Simulation summary

Q: What does DFT-PBE give for TlKH2O2 [Amm2] (at 6 GPa)?
A: The volume is 13 Å³/atom.

In experiments on unstrained TiC (Fm-3m), the volume is 10.13 Å³/atom (diffraction).
Task: estimate the MEAM (force field) result for rock-salt TiC [Fm-3m] (+2% biaxial strain in the (111) plane).
Answer: volume 11 Å³/atom

Task: estimate the GFN1-xTB (tight binding) result for AlGaInAs3 [P3m1].
Answer: volume 24 Å³/atom

Task: estimate the DFT-PBE result for Al2B2N3Sb [Amm2] (at 4 GPa).
Answer: volume 14 Å³/atom

Q: What does MACE-MPA-0 (machine-learned potential) give for Ru2GeSi [P21] (-1.6% uniaxial strain along [010])?
A: The volume is 14 Å³/atom.

Experimentally, MgS (Fm-3m) has a volume of 17.61 Å³/atom (diffraction).
Q: What does DFT-r2SCAN give for zincblende MgS?
A: The volume is 23 Å³/atom.

Q: What does DFT-PBEsol give for MoWO6 [Amm2] (+0.8% biaxial strain in the (001) plane)?
A: The volume is 14 Å³/atom.

Q: What does DFT (LDA) give for RhMnS4 [P21/c]?
A: The volume is 14 Å³/atom.